Calculated properties

- C6H4BrNO (P21), at 2 GPa: optPBE-vdW volume per atom 10.7 Å³/atom; vs experiment: C6H4BrNO (P21) at ambient pressure: volume 11.84 Å³/atom (100 K, diffraction)
- Ag3GeF7 (#160): SevenNet-l3i5 (machine-learned potential) volume per atom 13.8 Å³/atom
- rhombohedral graphite (C) (R-3m), -0.5% uniaxial strain along [11-20]: DFT-LDA volume per atom 8.3 Å³/atom; vs experiment: unstrained C (R-3m): volume 8.74 Å³/atom (diffraction)
- TlPbI3 (Pnma): GGA-PBEsol volume per atom 38.7 Å³/atom; vs experiment: TlPbI3 (Cmcm): volume 40.81 Å³/atom (diffraction)
- BiInSb2Te6 (#5), ordered C2 structure with 58% unlike-atom pairs: GGA-PBEsol volume per atom 31.1 Å³/atom
- C34H24Te2 (#15): rVV10 volume per atom 10.2 Å³/atom
- A-type yttrium oxide, uniaxial [1-100] strain of -2.4%: HSE volume per atom 13.4 Å³/atom; vs experiment: unstrained Y2O3 (Ia-3): volume 14.81 Å³/atom (diffraction)
- ordered Ti2Ru3BiSb0.5As0.5 (#8), biaxial ε_∥ = -2%, (001) plane: r²SCAN volume per atom 16.6 Å³/atom
- C12H8N2S4 (#2): rVV10 volume per atom 11.6 Å³/atom
- ZrPtNi3Pd (Cc): r²SCAN volume per atom 13.6 Å³/atom
- CeFeO3 (#167): MACE-MPA-0 (machine-learned potential) volume per atom 12.6 Å³/atom
- LaAlO (P4/nmm): PET-OMat-S (machine-learned potential) volume per atom 22.6 Å³/atom
- ordered Ga0.125Al0.875P0.25As0.75 (#6): PET-OMAD-S (machine-learned potential) volume per atom 22.2 Å³/atom
- CsCuC2 (#131): B1WC volume per atom 27.5 Å³/atom
- tetragonal triuranium silicide, biaxial ε_∥ = +2.4%, (100) plane: r²SCAN volume per atom 19.6 Å³/atom; vs experiment: unstrained U3Si (I4/mcm): volume 19.77 Å³/atom (diffraction)
- Ti2CN (#12): GFN1-xTB (tight binding) volume per atom 9.5 Å³/atom